Simulation summary

We ran r2SCAN on cubic LiIrAl2 (Fm-3m) and found that its mean atomic volume is 13.5 Å³/atom. When it is measured, the volume is 13.54 Å³/atom (diffraction).
We ran r2SCAN+rVV10 on rhombohedral CsPuS2 (R-3m) and found that its mean atomic volume is 30.2 Å³/atom.
We ran r2SCAN+rVV10 on monoclinic AcSeS (P2_1/c) and found that its mean atomic volume is 26.5 Å³/atom.
We ran r2SCAN+rVV10 on orthorhombic RuOBrCl (Imm2) and found that its mean atomic volume is 19.4 Å³/atom.
When tetragonal Ba2Zn3InGe4 (P-4m2) is calculated with r2SCAN, the mean atomic volume is 22.8 Å³/atom.
We ran r2SCAN on YCo2Al3 (Cmcm) and found that its mean atomic volume is 15.8 Å³/atom.
We ran r2SCAN+rVV10 on monoclinic C4H5O2N3 (P2_1) and found that its mean atomic volume is 8.5 Å³/atom. Experimentally, it has a volume of 9.91 Å³/atom (170 K, diffraction).
We ran r2SCAN on cubic TiNiCuAl (F-43m) and found that its mean atomic volume is 12.9 Å³/atom.
We ran r2SCAN on monoclinic Pd2Se (C2/c) and found that its mean atomic volume is 16.5 Å³/atom.
We ran r2SCAN+rVV10 on tetragonal Sr2PbCl6 (P4_2/mnm) and found that its mean atomic volume is 33.0 Å³/atom.
When tetragonal Y3Pd2Ga (P4/mmm) is calculated with r2SCAN, the mean atomic volume is 21.9 Å³/atom.
We ran r2SCAN on tetragonal CaPtGa5 (P4/mmm) and found that its mean atomic volume is 18.5 Å³/atom.
We ran r2SCAN on monoclinic Ba2Zn2Ga (C2/m) and found that its mean atomic volume is 29.4 Å³/atom.
We ran r2SCAN+rVV10 on Rb2CdGeTe4 (I-42m) and found that its mean atomic volume is 34.8 Å³/atom.
When trigonal PbCd2Cl6 (P-31m) is calculated with r2SCAN+rVV10, the mean atomic volume is 26.9 Å³/atom.
When rhombohedral FrScS2 (R-3m) is calculated with r2SCAN+rVV10, the mean atomic volume is 26.3 Å³/atom.